DFT results

PBE0@PBE gives KLiSe [P4/nmm] (on the lattice of KLiTe) a theoretical lowest direct band-gap energy E_dir of 3.541 eV.

PET-MAD-S 1.6+D3(BJ) (machine-learned potential) predicts that 2H-silicon carbide [P63mc] (under 6 GPa) has an average volume per atom of 10.0 Å3/atom. As measured, SiC (P63mc) at ambient pressure has a volume of 10.34 Å³/atom (diffraction).

r²SCAN gives rhombohedral germanium telluride (under 1 GPa) a unit-cell parameter a of 4.167 Å, a c of 10.79 Å, a mass per unit volume of 6.146 g/cm³, an average distance from each atom to its closest neighbor of 2.810 Å, a shortest center-to-vertex distance in the Ge coordination polyhedron of 2.810 Å and a longest center-to-vertex distance in the Ge coordination polyhedron of 3.223 Å. In the lab, GeTe (R3m) at ambient pressure shows a density of 6.14 g/cm³. In the lab, GeTe (rhombohedral, R3m) at ambient pressure shows a = 4.17, c = 10.66 Å.

PET-OMAD-S (machine-learned potential) predicts that TaSiC2 [P-4m2] has a K_0 of 208 GPa.

r²SCAN predicts that Al4PAs3 [R3m] has a formation energy from the elements of -0.66 eV atom⁻¹.

r²SCAN gives RuNbSi [F-43m] a lowest zone-center optical phonon frequency (negative if imaginary) of 188.8 1/cm.

HSE predicts that Al2BP3 [P3m1] (-2.4% (0001) biaxial strain) has a theoretical lowest direct band-gap energy E_dir of 2.290 eV.

vdW-DF-C09 predicts that AuTa3 [Pm-3n] (in the unit cell of Zr3Au) has a DOS within ~0.2 eV of E_F of 1.582 states/eV per atom.

r²SCAN gives face-centered cubic platinum an average volume per atom of 15.3 Å3/atom. Experimentally, it has a volume of 15.09 Å³/atom (diffraction).

PET-OMAD-S (machine-learned potential) gives L21 InPd2Sc a K_0 of 125 GPa.

GGA-PBEsol gives ilmenite sodium niobate a K_0 of 83 GPa. As measured, NaNbO3 (Pbcm) has a bulk modulus of 157.5 GPa (298 K).

GGA-PBEsol gives Al3Co [P4/mmm] a unit-cell parameter a of 2.731 Å, a c of 7.441 Å, a mass per unit volume of 4.186 g/cm³ and an average distance from each atom to its closest neighbor of 2.520 Å.

GGA-PBEsol gives zinc-blende boron phosphide a unit-cell parameter a of 4.521 Å, a mass per unit volume of 3.003 g/cm³, an average distance from each atom to its closest neighbor of 1.958 Å, a shortest center-to-vertex distance in the B coordination polyhedron of 1.958 Å and a longest center-to-vertex distance in the B coordination polyhedron of 1.958 Å. In experiments on BP (F-43m), a = 4.537 Å (zinc blende) and the density is 2.97 g/cm³ (cubic).

GGA-PBEsol gives In2Zn [Fm-3m] (in the unit cell of AuIn2) an electron-phonon resistivity at 300 K of 8.6 μΩ cm.

GFN1-xTB (tight binding) predicts that GaIn2P2As [I-4m2] has an average volume per atom of 25.2 Å3/atom.

PBEsol+D3(BJ) gives B3 zinc oxide a conduction-band effective mass of 0.10 mₑ. When ZnO (P63mc) is measured, the electron mass is 0.28 m_e (density-of-states).